{"compound": "TaNb3P4", "space_group": "Imm2", "method": "r2SCAN", "density of states within about 0.2 eV of the Fermi level [states/eV per atom]": 0.185}
{"compound": "WMoS2Se2", "space_group": "Pm", "system": "+2% biaxial strain in the (001) plane", "method": "GFN1-xTB (tight binding)", "calculated band gap [eV]": 0.70, "observed": "WMoS2Se2 (alloy, P63/mmc): optical gap 1.74 eV (nanostructure, UV-Vis absorbance)"}
{"compound": "ScInN2", "space_group": "P3m1", "method": "optB88-vdW", "bulk modulus [GPa]": 132}
{"compound": "Li2TaNbO6", "space_group": "C2", "system": "+1% uniaxial strain along [001], other dimensions held", "method": "PBE", "calculated band gap [eV]": 3.80}
{"compound": "HfTiSe4", "space_group": "P21/m", "method": "MACE-MPA-0 (machine-learned potential)", "volume [Å³ per atom]": 22.2}
{"compound": "Sc4InN5", "space_group": "I4/mmm", "system": "+1.5% biaxial strain in the (001) plane", "method": "PBEsol0", "calculated smallest direct gap [eV]": 1.923}
{"compound": "CsRbGe2I6", "space_group": "Pm", "method": "PET-MAD-S 1.6 (machine-learned potential)", "formation energy [eV per atom]": -1.04}
{"compound": "Sc2O3", "space_group": "R-3", "method": "MACE-MPA-0 (machine-learned potential)", "energy relative to the R-3c structure [meV/atom]": 53.68}